When KSi2 (P-3m1) is calculated with r2SCAN+rVV10, the volume is 25.1 Å3/atom.
We ran HSE06+D3 on W3O8(SO4) (P1) and found that its volume is 12.8 Å3/atom.
We ran optB86b-vdW on Cs2PdBi2 (Cmce) and found that its volume is 36.9 Å3/atom.
When beta-GaS (P63/mmc) is calculated with r²SCAN, the volume is 22.7 Å3/atom. In the lab, it shows a volume of 21.57 Å³/atom (diffraction).
We ran r2SCAN+rVV10 on Mg2In3Te4 (P-3m1) and found that its volume is 30.2 Å3/atom.
When SrYScO4 (Pnma) is calculated with r²SCAN, the volume is 13.6 Å3/atom.
We ran r²SCAN on Ba2Pd3 (Cmce) and found that its volume is 25.5 Å3/atom.
When Ti4Au2AlN2 (P63/mmc) is calculated with r²SCAN, the volume is 13.7 Å3/atom.